Calculated properties

* GaAlNAs (P2221): DFT-PBEsol volume per atom 16 Å3/atom
* CePdP (P63/mmc): PET-OMat-S (machine-learned potential) volume per atom 20 Å3/atom
* MnP-type NiSi (Pnma, No. 62): MACE-MPA-0 (machine-learned potential) volume per atom 12 Å3/atom [experiment: volume 12.15 Å³/atom (diffraction)]
* GaMgSr (Pnma, No. 62): DFT-PBEsol volume per atom 26 Å3/atom
* SrCa3Pd2Ni2As8 (Cm): DFT-r2SCAN volume per atom 20 Å3/atom
* Au4LaNi4Y5 (P1, No. 1): MACE-MPA-0 (machine-learned potential) volume per atom 22 Å3/atom
* CuNi3Sn3 (Cm, No. 8): DFT-r2SCAN volume per atom 16 Å3/atom
* Ga4In2SeTe5 (Cm, No. 8): PET-OMAD-S+D3(BJ) (machine-learned potential) volume per atom 28 Å3/atom
* NbO6Pb2Ti (P4/mmm, No. 123): DFT-PBEsol volume per atom 13 Å3/atom
* RhPt2CuNi4 (I4/mmm): MACE-MPA-0 (machine-learned potential) volume per atom 13 Å3/atom
* Hf8Ti (P6/mmm, No. 191): DFT-HSE06 volume per atom 22 Å3/atom
* Ba3Ca4PbTe8 (I4/mmm, No. 139): PET-OMat-S (machine-learned potential) volume per atom 38 Å3/atom
* Ca2PdPt (Fm-3m, No. 225): optB88-vdW volume per atom 21 Å3/atom
* Au5In (R32, No. 155): DFT-PBEsol volume per atom 18 Å3/atom
* Hf3Se8Ti (R-3m, No. 166): HSE06+D3 volume per atom 25 Å3/atom
* ClO3SeTm (Pnma, No. 62): PET-OMat-S (machine-learned potential) volume per atom 19 Å3/atom
* CsKPdH2 (I4mm): DFT (LDA) volume per atom 22 Å3/atom
* Ag4Ca5Pd (P4/mmm, No. 123): PET-OMAD-S (machine-learned potential) volume per atom 23 Å3/atom
* Cs2HgSnTe4 (I-42m): DFT-r2SCAN volume per atom 41 Å3/atom
* CSn2Y4 (I4/mmm, No. 139): DFT-PBEsol volume per atom 25 Å3/atom
* MoS4W (Cmm2, No. 35): r²SCAN+rVV10 volume per atom 18 Å3/atom
* Mn3ReO6 (P21/c): DFT-PBEsol (remark: not the ground state; doubtful) volume per atom 10 Å3/atom
* Ag4HfZn5 (P4/mmm, No. 123): DFT-r2SCAN volume per atom 16 Å3/atom
* Cs2Na4Rb2SSe3 (I4mm, No. 107): DFT-HSE06 volume per atom 32 Å3/atom